crystal  symmetry  method  remark  highest-frequency Γ mode without LO–TO splitting [cm⁻¹]  measured
ReCo2Si  Fm-3m  GGA-PBEsol  without LO-TO splitting  266  -
Ru2Mn  P-3m1  GGA-PBEsol  not the ground state; without LO-TO splitting  253  -
triclinic Be$_2$SnGePAs$_3$  P1  PET-OMat-S (machine-learned potential)  without LO-TO splitting  556  -
monoclinic Sc$_4$PbAsTe$_2$  P2/m  PET-OMat-S (machine-learned potential)  without LO-TO splitting  224  -
Ba2ZnB2O6  #166  MACE-MPA-0+D3(BJ) (machine-learned potential)  without LO-TO splitting  1149  -
SrMoAsO2  P4/mmm  PET-OMAD-S (machine-learned potential)  without LO-TO splitting  431  -
orthorhombic Co$_2$PtAl$_4$  Imm2  SevenNet-l3i5 (machine-learned potential)  without LO-TO splitting  399  -
monoclinic Cs$_2$CaPb$_2$Te$_4$  C2/m  PET-OMat-S (machine-learned potential)  without LO-TO splitting  162  -
tetragonal Ni$_2$CoAl$_4$  P4/mmm  GGA-PBEsol  without LO-TO splitting  377  -
IrCo5Al6  Cmmm  GGA-PBEsol  without LO-TO splitting  432  -
orthorhombic Ca$_4$RhGa$_3$  Pmm2  PET-MAD-S 1.6 (machine-learned potential)  without LO-TO splitting  234  -
orthorhombic La$_2$Pd$_2$Ag  Cmmm  MACE-MPA-0 (machine-learned potential)  without LO-TO splitting  128  -
trigonal Sc$_2$CuIn$_3$  P3m1  GGA-PBEsol  without LO-TO splitting  223  -
tetragonal HfCuSiP  P4/nmm  GAM  without LO-TO splitting  427  -
NaRb2Ag3BiSb  R3m  PET-OMat-S (machine-learned potential)  without LO-TO splitting  178  -
SrMg2Cd2  I4/mmm  HSE  without LO-TO splitting  215  -
cubic Mo$_3$Pd  Pm$\bar{3}$n  GGA-PBEsol  without LO-TO splitting  254  -
AgInSe2  P42/m  SevenNet-0 (machine-learned potential)  without LO-TO splitting  230  AgInSe2 (I-42d): highest zone-centre phonon = 219 cm⁻¹ (single crystal, polarised far-infrared reflectivity at room temperature)
monoclinic Nb$_2$MoAl$_7$Co  Cm  PET-OMat-S (machine-learned potential)  without LO-TO splitting  383  -
tetragonal Pt$_3$Pd$_5$  I$\bar{4}$m2  EAM (force field)  without LO-TO splitting  207  -
monoclinic CdTiSi$_2$O$_7$  C2  MACE-MPA-0 (machine-learned potential)  without LO-TO splitting  977  -
cubic WInCl$_6$  F$\bar{4}$3m  PET-MAD-S 1.6 (machine-learned potential)  without LO-TO splitting  380  -
tetragonal YOs$_2$Ge$_2$  I4/mmm  GGA-PBEsol  without LO-TO splitting  275  -
orthorhombic Eu$_2$CuAu$_3$Sn$_4$  C222  PET-OMat-S (machine-learned potential)  without LO-TO splitting  188  -